| Crystal | Symmetry | Case | measured | Theory | Remark | Result |
|---|---|---|---|---|---|---|
| WMoSe2Te2 | P-6m2 | (0001)-plane biaxial strain: -2.4% | - | rev-vdW-DF2 | - | volume 22.0 Å³/atom |
| Pb2In2O5 (lead indium oxide) | Ima2 | - | - | r²SCAN | - | density 8.209 g/cm³; mean distance to the nearest neighbour 2.169 Å; lattice constant a 16.02 Å; lattice constant b 6.163 Å; lattice constant c 5.932 Å; mean distance from the Pb site to its 7 nearest neighbours 2.677 Å |
| GeBi2S2Te2 | - | two-dimensional crystal, uniaxial ΔL/L0 = +0.8% along the in-plane direction orthogonal to a shortest lattice vector | - | PBEsol | doubtful | ionization energy 5.63 eV |
| Sc2InN3 (scandium indium nitride) | Immm | - | - | PET-MAD-S 1.6 (machine-learned potential) | - | volume 11.8 Å³/atom |
| WMoS4 | P-6m2 | - | WMoS4 (alloy, P63/mmc): smallest direct gap 1.92 eV (80 K, reflectance) | rSCAN | - | calculated smallest direct gap 1.574 eV |
| intermetallic NbCo2Mo | P4mm | - | - | PBEsol | - | resistivity times mean free path, ρλ (in the basal plane) 5.789 10⁻¹⁶ Ω m²; resistivity times mean free path, ρλ (along c) 9.110 10⁻¹⁶ Ω m² |
| intermetallic ThGa2 | I4_1/amd | (001)-plane biaxial strain: -0.8% | - | r²SCAN | - | energy relative to the unstrained cell 1.539 meV/atom; mean in-plane stress, positive in tension -1.390 GPa |
| NbHf3O8 (niobium hafnium oxide) | P2/m | - | - | PBE | doubtful | density of states within about 0.4 eV of the Fermi level 0.263 states/eV per atom |
| GeBi4Te7 | P-3m1 | uniaxial [1-100] strain of -0.75% | unstrained GeBi4Te7 (P-3m1): band gap 0.22 eV (0 K, intrinsic conductivity against temperature) | GLLB-SC | - | calculated smallest direct gap 0.864 eV |
| intermetallic ZnCu2 | I4/mmm | with the lattice vectors of MgCu2 | - | PBE | - | mean distance to the nearest neighbour 2.646 Å; mean distance from the Zn site to its 14 nearest neighbours 2.837 Å |
| SnGe4SeTe4 | Cm | (010)-plane biaxial strain: +2% | - | HSE06@PBE | - | calculated band gap 0.61 eV |
| TaN | P63/mmc | - | a = 3.048, c = 4.918 Å (diffraction); TaN (phase not stated): density 13.7 g/cm³ (bulk) | r²SCAN | - | lattice constant a 2.907 Å; lattice constant c 5.901 Å; density 14.99 g/cm³; mean distance to the nearest neighbour 2.235 Å; shortest distance from N to its first shell of neighbours 2.235 Å; longest distance from N to its first shell of neighbours 2.235 Å |
| Na2ZnSiO4 | Pc | - | - | PBE | doubtful | hole mass (harmonic mean over directions) 4.882 m_e |
| SbB5N6 | P3m1 | - | - | r2SCAN+D3(BJ)-ATM+SOC | - | energy of formation -0.59 eV/atom |
| ordered Ta0.5Nb0.5C | P-6m2 | (0001)-plane biaxial strain: -1.6% | - | LDA | without LO-TO splitting | top optical phonon 722 cm-1 |
| orthorhombic SiS2 | - | - | - | rVV10 | - | calculated band gap 2.45 eV |
| CuAu-ordered Al0.5In0.5As | - | uniaxial [110] strain of +1.6% | - | PBEsol | - | lattice constant a 4.180 Å; lattice constant c 5.841 Å; density 4.746 g/cm³; mean distance to the nearest neighbour 2.517 Å; shortest distance from In to its first shell of neighbours 2.621 Å; longest distance from In to its first shell of neighbours 2.621 Å |
| HfTi2NbN4 | P4mm | - | - | PW91 | doubtful: it includes the strain energy of another functional's geometry | energy of formation -1.53 eV/atom |
| SbBN2 | Pmmn | under 1.5 GPa pressure | - | rev-vdW-DF2 | - | longest distance from B to its first shell of neighbours 1.521 Å; change in volume -1.997 % |
| Sn2GeS3 | P-3m1 | - | - | mBJ | - | calculated smallest direct gap 0.395 eV |
| Ni2ZnNb2O8 (nickel zinc niobium oxide) | C2/c | - | - | PBE+U | - | lattice constant a 9.694 Å; lattice constant b 6.697 Å; lattice constant c 9.591 Å; β of the conventional cell 107.9 ° |
| K2MnCoF6 (potassium manganese cobalt fluoride) | P4/mmm | - | - | PBEsol | not the ground state | bulk modulus 74 GPa |
| Pd4Se (palladium selenide) | P-42_1c | (001)-plane biaxial strain: +1% | unstrained Pd4Se (P-421c): band gap 0 eV (a metal, no gap) | r²SCAN | - | calculated band gap 0.00 eV |
| ordered GeTe0.5S0.5 | P4/mmm | - | - | LDA | - | volume 22.2 Å³/atom |
| Ti6Ni7Ga16 | Fm-3m | at 1.5 GPa | - | PBEsol | - | density of states within about 0.4 eV of the Fermi level 0.433 states/eV per atom |
| ScZnInO4 | R3m | +3% shear strain between [0001] and [11-20] | - | PBEsol | - | mean distance to the nearest neighbour 2.024 Å; shortest distance from O to its first shell of neighbours 1.958 Å; longest distance from O to its first shell of neighbours 2.239 Å |
| body-centered cubic Nb | - | - | volume 18.56 Å³/atom (diffraction) | PBEsol | - | volume 17.4 Å³/atom |
| K5CuSb2 (potassium copper antimonide) | R-3m | (0001)-plane biaxial strain: -2.4% | - | PBEsol | doubtful | mean electronic relative permittivity 6.627; long-wavelength refractive index (mean over directions) 2.574 |
| Mg2Co3O5 | Imm2 | - | - | MACE-MPA-0 (machine-learned potential) | without LO-TO splitting | top optical phonon 545 cm-1 |
| rock-salt ZrN | Fm-3m | - | C44 138 GPa (rock salt), Poisson's ratio 0.22 (sound velocity), Debye temperature 515 K (calorimetric, heat capacity) | LDA | - | elastic constant C44 129.0 GPa; Poisson's ratio (Hill average) 0.251; longitudinal speed of sound in a polycrystal 8.210 km/s; transverse speed of sound in a polycrystal 4.733 km/s; elastic Debye temperature 693.8 K |
| BaAl2ZrO6 (barium aluminum zirconium oxide) | P4/mmm | - | - | PBEsol | - | energy of formation -2.98 eV/atom |
| Pb3SiGe4 | P-43m | - | - | PBEsol | - | density of states within about 0.2 eV of the Fermi level 0.127 states/eV per atom |